Calculations on A7 P in R-3m (-1% biaxial strain in the (0001) plane) with r²SCAN+D3(BJ) yield an average volume per atom of 15 Å^3/atom. When unstrained P (Cmce) is measured, the volume is 19.03 Å³/atom (293 K, diffraction).

With PET-OMat-S (machine-learned potential), we obtain for Mn2IrCo2PdGa2 in P-4m2 (-1.2% biaxial strain in the (001) plane) an average volume per atom of 13 Å^3/atom.

With HSE06 hybrid DFT, we obtain for trigonal Hg2MgTe3 in P-3m1 an average volume per atom of 28 Å^3/atom.

With DFT (PBEsol), we obtain for Be3ZnS2Te2 in P3m1 an average volume per atom of 19 Å^3/atom.

With GFN1-xTB (tight binding), we obtain for B8 aluminum arsenide (uniaxial strain ∥ [0001]: +1%) (remark: doubtful: it relaxed to a cell whose proportions differ from the given one's by over 8%) an average volume per atom of 17 Å^3/atom. Measurements on unstrained AlAs (F-43m) find a volume of 22.67 Å³/atom (diffraction).

Calculations on orthorhombic As3Cs4Tl in Pmm2 with DFT (PBEsol) yield an average volume per atom of 40 Å^3/atom.

Calculations on cubic Ag3BiSe4 in P-43m with rSCAN yield an average volume per atom of 28 Å^3/atom.

Calculations on Cu3Se2 in R32 (at 16 GPa) with r2SCAN meta-GGA yield an average volume per atom of 15 Å^3/atom. Measurements on Cu3Se2 (P-421m) at ambient pressure find a volume of 17.56 Å³/atom (diffraction).

With DFT (PBEsol), we obtain for SrLi2Pd in Cmcm an average volume per atom of 23 Å^3/atom.

With r²SCAN+D3(BJ), we obtain for triclinic C8H12S4 in P-1 an average volume per atom of 11 Å^3/atom.

With DFT (PBEsol), we obtain for hexagonal AuBiCa in P63/mmc (under 4 GPa) an average volume per atom of 24 Å^3/atom. Measurements on AuBiCa (F-43m) at ambient pressure find a volume of 26.80 Å³/atom (diffraction).

With r²SCAN+D3(BJ), we obtain for C2F6Hg2O6S2 in P-1 (at 3 GPa) an average volume per atom of 13 Å^3/atom. In experiments on C2F6Hg2O6S2 (P-1) at ambient pressure, the volume is 15.53 Å³/atom (diffraction).

Calculations on tetragonal Co4Ir3Rh in P4mm with optPBE-vdW yield an average volume per atom of 13 Å^3/atom.

With DFT (PBEsol), we obtain for tetragonal AuMn4Sn5 in P4/mmm an average volume per atom of 18 Å^3/atom.

Calculations on monoclinic Cu2La3Zn4 in C2/m with DFT (PBEsol) yield an average volume per atom of 21 Å^3/atom.

With DFT (PBEsol), we obtain for orthorhombic LaSiZr2 in Cmcm an average volume per atom of 24 Å^3/atom.